Computed values

C2N2Te (Cmce) | MACE-MPA-0+D3(BJ) (machine-learned potential) (remark: doubtful: it relaxed to a cell whose proportions differ from the given one's by over 8%) | mean atomic volume: 25 Å3/atom
Mo2Al3 (I4/mmm), -2.4% (001) biaxial strain | PBEsol | mean atomic volume: 15 Å3/atom
AlB2-type niobium diboride | TM | mean atomic volume: 9 Å3/atom
In6P3AsSb2 (P3m1) | PBEsol | mean atomic volume: 29 Å3/atom
RbLaAs (Imm2) | PET-OMat-S (machine-learned potential) | mean atomic volume: 34 Å3/atom
krypton (Fm-3m) | rVV10 | mean atomic volume: 42 Å3/atom
PtSnSe3 (P1), Cm-ordered | rev-vdW-DF2 | mean atomic volume: 24 Å3/atom
C18H4F4N4S4 (P-1), external pressure of 3 GPa | r2SCAN+D3(BJ) | mean atomic volume: 10 Å3/atom [experiment: C18H4F4N4S4 (P-1) at ambient pressure: volume 12.15 Å³/atom (93 K, diffraction)]
TaCo6Ti5 (Cmmm), external pressure of 5 GPa | SevenNet-l3i5 (machine-learned potential) | mean atomic volume: 13 Å3/atom
HfNiGa (P-62m), uniaxial strain ε = +2% along [0001] | PBEsol | mean atomic volume: 15 Å3/atom
Mo2Ru3 (P3m1), uniaxial strain ε = +0.75% along [0001] | PET-OMAD-S (machine-learned potential) | mean atomic volume: 14 Å3/atom
C8H12N4 (P-1), external pressure of 0.5 GPa | rVV10 | mean atomic volume: 9 Å3/atom [experiment: C8H12N4 (P-1) at ambient pressure: volume 9.86 Å³/atom (183 K, diffraction)]